{"formula": "Be₈GeSi₂As₂Se₇", "sg": "P-4m2", "xc": "r2SCAN", "atomic volume [Å3/atom]": 18.0}
{"formula": "Mo₂NbTaC₂N₂", "sg": "P3m1", "xc": "phonons alone in r2SCAN, at 300 K", "electron mean free path λ (300 K) [nm]": 6.5}
{"formula": "zinc-blende CdS", "xc": "r2SCAN+rVV10", "enthalpy of formation [eV per atom]": -0.78, "lab value": "formation enthalpy = -147.6 kJ/mol, or -0.7651 eV/atom (powder, 298 K, oxide melt drop solution calorimetry)"}
{"formula": "MgS₂", "sg": "Pa-3", "case": "temperature: 600, bands: hse06, doping: 21", "xc": "r2SCAN's bands fitted to HSE06's (with spin-orbit coupling)", "bandgap of the input band structure (HSE06 with spin-orbit coupling, negative if the bands overlap) [eV]": 3.54}